Simulation summary

## Cs2ZrBr6 (space group P-3m1)
PET-OMAD-S (machine-learned potential) results
elastic stiffness coefficient c44: 2.98 GPa
largest normal-mode wavenumber at the simulation cell's Brillouin-zone center: 220.4 cm⁻¹
Poisson's ratio ν_H in the Hill approximation: 0.284
polycrystalline longitudinal sound velocity: 2.077 km s⁻¹
polycrystalline shear wave velocity: 1.141 km s⁻¹
θ_D from elastic constants: 116.3 K

## Au2AgZn (space group P4/mmm), at 8 GPa
HSE06 hybrid DFT results
calculated band gap E_g: 0.00 eV

## Zn2MgSeTe2 (space group P3m1), +3.6% [0001] uniaxial strain
SCAN0 results
calculated band gap E_g: 2.19 eV

## Zn3AuRh2 (space group Cmmm)
BEEF-vdW results
electronic density of states near the Fermi level (within about 0.2 eV): 0.213 states/eV per atom

## GaPSSe3 (space group P1)
HSE06 hybrid DFT results
calculated minimum direct band gap: 2.950 eV

## GaZnMg (space group I4mm)
r2SCAN meta-GGA results
bulk resistivity × MFP, basal plane: 7.026 10⁻¹⁶ Ω m²
product of resistivity and electron mean free path along the c direction: 9.032 10⁻¹⁶ Ω m²

## Al2Zr6P (space group P-62m)
DFT (PBEsol) results
elastic stiffness coefficient c33: 171.0 GPa
elastic stiffness coefficient c44: 61.61 GPa
Poisson's ratio ν_H in the Hill approximation: 0.293
polycrystalline longitudinal sound velocity: 5.779 km s⁻¹
polycrystalline shear wave velocity: 3.124 km s⁻¹
θ_D from elastic constants: 383.3 K

## Sr2P2O7 (space group C2/m)
DFT (PBEsol) results
atomic volume: 14.6 Å³ per atom
observed: Sr2P2O7 (Pna21): volume = 14.42 Å³/atom (diffraction)

## AgNi3Mn2 (space group P4/mmm)
MS1 results
atomic volume: 12.7 Å³ per atom

## Pt5SnP (space group P4/mmm)
HSE06 hybrid DFT results
electronic density of states near the Fermi level (within about 0.2 eV): 0.284 states/eV per atom

## MgB (space group R-3m)
HSE06 hybrid DFT results
electronic density of states near the Fermi level (within about 0.2 eV): 0.147 states/eV per atom

## InCdPS (space group R3m)
DFT (PBEsol) results
K_0: 64 GPa